DFT results

HSE predicts that a (101)-oriented surface of ScMo2Al4 in I4/mmm (16.5-Å-thick slab) has a calculated energy band gap of 0.00 eV.
HSE predicts that Mg4Au3Ga in P4/mmm has a calculated energy band gap of 0.00 eV.
HSE gives a (010)-oriented surface of Y2CrMoCSi2 in Cm (3.7-Å-thick slab) (remark: doubtful) a calculated energy band gap of 0.23 eV.
HSE gives SrAu3Ga in P4/nmm a calculated energy band gap of 0.00 eV.
LDA gives Rb2AgCl7 in C2/m a calculated energy band gap of 0.59 eV.
HSE gives a (11-20) film of SrIrNiZn (about 8 Å thick) a calculated energy band gap of 0.00 eV.
HSEsol gives a slab model of the (100) surface of Fe3Ir8 (thickness ≈ 8 Å, indexed as {510} in the underlying cubic cell, Pt substituted for the outermost Ir) a calculated energy band gap of 0.00 eV.
HSE predicts that a (11-20)-oriented surface of ordered Mg0.25Cd0.5Zn0.25Se in P3m1 (8.4-Å-thick slab) has a calculated energy band gap of 2.81 eV.
r²SCAN+rVV10 predicts that Zr2Ti2C3 in C2/m has a calculated energy band gap of 0.00 eV.
HISS predicts that a (100)-oriented surface of tin monosulfide in I4/m (11.1-Å-thick slab) has a calculated energy band gap of 2.04 eV. Experiment gives bulk SnS (orthorhombic, Pnma) a band gap of 1.08 eV.
GGA-PBEsol predicts that the (101) surface of BaPbCl4 in P4/mmm (4.1 Å film) has a calculated energy band gap of 3.11 eV.
HSEsol gives Ti5Ru6Sb in Immm a calculated energy band gap of 0.00 eV.
HISS gives a (100)-oriented surface of Rb2CdSnTe4 in I-42m (13.1-Å-thick slab) a calculated energy band gap of 2.17 eV.
HSE gives KZnSb in P63/mmc a calculated energy band gap of 1.24 eV.
HSE predicts that the (100) surface of CaCu2Al2 in P4/nmm (8.3 Å film) has a calculated energy band gap of 0.00 eV.
r²SCAN+D4+SOC gives CaLa2Ag5Au in Amm2 a calculated energy band gap of 0.00 eV.
HSE predicts that a (001)-oriented surface of bismuth orthoborate in P2_1/c (7.9-Å-thick slab) has a calculated energy band gap of 4.74 eV.
HSE predicts that CsAlSe2 in C2/c has a calculated energy band gap of 3.75 eV.
r²SCAN predicts that a (11-20)-oriented surface of potassium hexafluoroarsenate in R-3m (11.2-Å-thick slab) has a calculated energy band gap of 6.49 eV.
GGA-PBEsol predicts that Ba3Ag3Al2CdGe6 in F222 (remark: doubtful: it relaxed to a cell whose proportions differ from the given one's by over 8%) has a calculated energy band gap of 0.00 eV.
r²SCAN gives Pd8AuSn6 in R-3 a calculated energy band gap of 0.00 eV.
HSE predicts that a (001)-oriented surface of χ-Fe5C2 (7.3-Å-thick slab) has a calculated energy band gap of 0.00 eV.
r²SCAN predicts that CrMo3C2 in Fmm2 has a calculated energy band gap of 0.00 eV.
HSE predicts that a (100)-oriented surface of ZrPt7Ge2 in I4/mmm (8.0-Å-thick slab) has a calculated energy band gap of 0.00 eV.
LDA gives BaAg in Pnma a calculated energy band gap of 0.00 eV.
HSE gives a (11-20)-oriented surface of ordered Rb0.5K0.5CdAs in P-3m1 (4.5-Å-thick slab) a calculated energy band gap of 1.82 eV.
HISS gives a free-standing 2D crystal of Hf2TiSe4Te2 in C2/m (1 layer thick) (remark: doubtful) a calculated energy band gap of 0.31 eV.
r²SCAN predicts that a (100)-oriented surface of GdCoSi3 in I4mm (8.1-Å-thick slab) has a calculated energy band gap of 0.00 eV.
HSE gives a slab model of the (100) surface of YNiSiN (≈7-Å-thick layer with the outermost Ni substituted by Cu, indices in the ordered crystal's lattice basis) a calculated energy band gap of 0.00 eV.
r²SCAN predicts that NbV5IrAu in Pmm2 has a calculated energy band gap of 0.00 eV.
LDA+SOC gives a free-standing 2D crystal of tungsten ditelluride in P-6m2 (1 layer thick) a calculated energy band gap of 0.76 eV. In experiments on WTe2 (1T', 6-layer polytype), the band gap is 0.06 eV (quantum spin Hall monolayer on bilayer graphene/6H-SiC, scanning tunneling spectroscopy).
HSE predicts that the (001) surface of Ca2BN2Cl in Pnma (9.0 Å film) has a calculated energy band gap of 0.82 eV. When bulk Ca2BN2Cl (Pnma) is measured, the band gap is 3.99 eV (powder, diffuse reflectance).